DFT results

MACE-MPA-0 (machine-learned potential) predicts that Ba2CaSrTaNbO9 (P3m1) has a volume of 16.0 Å3/atom.
PBEsol predicts that A15 V₃Rh has a volume of 13.1 Å3/atom. Experimentally, it has a volume of 13.54 Å³/atom (diffraction).
PBEsol gives CuBiS₂ (Pnma) (under 1.5 GPa pressure) a volume of 20.7 Å3/atom. In the lab, CuBiS2 (Pnma) at ambient pressure shows a volume of 21.81 Å³/atom (diffraction).
HSE06 gives Ba₂RhNbO₆ (Fm3̄m) a volume of 13.1 Å3/atom.
HSE06 gives GaSbTeO₆ (P312) a volume of 15.6 Å3/atom.
r2SCAN+SOC gives SrAg₂Al (R3̄m) a volume of 24.7 Å3/atom.
PBEsol gives Cd₂SeTe (Pmc2₁) a volume of 31.0 Å3/atom.
r2SCAN+D3(BJ) gives K₃VO₈ (I4̄2m) a volume of 13.9 Å3/atom.
PET-OMAD-S (machine-learned potential) gives Ti2RuMoN2 (Imm2) a volume of 11.4 Å3/atom.
r2SCAN+SOC gives Ta₃Ti₃N₄ (P4mm) a volume of 11.8 Å3/atom.
PET-OMat-S (machine-learned potential) predicts that Ba₂AgAuSb₂ (P6̄m2) has a volume of 32.3 Å3/atom.
r2SCAN gives RbY₂TlTe₄ (P6̄m2) a volume of 36.3 Å3/atom.
SevenNet-l3i5 (machine-learned potential) gives MnNi₇ (Fm3̄m) a volume of 11.0 Å3/atom.
LDA predicts that Cd₂Si₂PSbAs₂ (C2) (under uniaxial strain of +2% in the [010] direction) has a volume of 23.8 Å3/atom.
WC predicts that Na₂YBiTe₄ (P2/m) (+1% (100) biaxial strain) has a volume of 32.0 Å3/atom.
PBEsol predicts that Ta₄CuIrAl₄ (Amm2) has a volume of 15.4 Å3/atom.
SevenNet-0 (machine-learned potential) gives Na2BiInS4 (P2/m) a volume of 23.1 Å3/atom.
HSE06 predicts that La4CS2 (Cmmm) has a volume of 27.7 Å3/atom.
BEEF-vdW predicts that Sr2SnSiGe (Pm) has a volume of 28.5 Å3/atom.
PBEsol predicts that Ba₂AuAs (R3̄m) has a volume of 35.8 Å3/atom.
r2SCAN+rVV10 gives YCo₂NiB (P4/mmm) a volume of 12.1 Å3/atom.
r2SCAN gives NiPtO₃ (R3̄) a volume of 10.5 Å3/atom.
r2SCAN+D3(BJ) predicts that Cu₂Al₂SeS₃ (C2) (under uniaxial strain of +2% in the [010] direction) has a volume of 18.9 Å3/atom.
PET-OMat-S (machine-learned potential) gives MgZn2S3 (P3m1) (+0.5% biaxial strain in the (0001) plane) a volume of 21.3 Å3/atom.